{"compound": "LiMnS2", "space_group": "#166", "system": "biaxial ε_∥ = -1.5%, (10-10) plane", "method": "PET-OMat-S (machine-learned potential)", "remark": "not the ground state", "V/N [A^3/atom]": 16.4}
{"compound": "Cu2CaSnSe4", "space_group": "#121", "method": "PBE+D3(BJ)", "V/N [A^3/atom]": 25.6}
{"compound": "Pb2STe", "space_group": "#160", "method": "DFT-PBEsol", "V/N [A^3/atom]": 37.8}
{"compound": "SrNb2O6", "space_group": "#123", "system": "biaxial ε_∥ = +2.25%, (001) plane", "method": "DFT-PBEsol", "V/N [A^3/atom]": 14.1, "lab value": "unstrained SrNb2O6 (P21/c): volume 13.18 Å³/atom (diffraction)"}
{"compound": "Mo2S3Se", "space_group": "#164", "system": "biaxial ε_∥ = +1%, (0001) plane", "method": "MACE-MPA-0+D3(BJ) (machine-learned potential)", "V/N [A^3/atom]": 18.6}
{"compound": "Zr2GeSiO8", "space_group": "#160", "method": "rigid-ion Morse (force field)", "V/N [A^3/atom]": 25.5}
{"compound": "LaGa2", "space_group": "P6/mmm", "method": "DFT-r2SCAN", "V/N [A^3/atom]": 24.0, "lab value": "volume 23.79 Å³/atom (diffraction)"}
{"compound": "K3CoNiO4", "space_group": "#63", "method": "PBE+U", "V/N [A^3/atom]": 16.8}
{"compound": "ZrNbCN", "space_group": "P4/mmm", "system": "-1% uniaxial strain along [001]", "method": "CHGNet 0.3.0 (machine-learned potential)", "V/N [A^3/atom]": 11.9}
{"compound": "WC-type MoP", "system": "biaxial ε_∥ = -0.5%, (0001) plane", "method": "DFT-PBEsol", "V/N [A^3/atom]": 14.0, "lab value": "unstrained MoP (P-6m2): volume 14.35 Å³/atom (diffraction)"}
{"compound": "ThTe2", "space_group": "Pnma", "method": "optB88-vdW", "V/N [A^3/atom]": 32.0}
{"compound": "Al2TaBiO8", "space_group": "#3", "method": "DFT-PBE", "V/N [A^3/atom]": 10.9}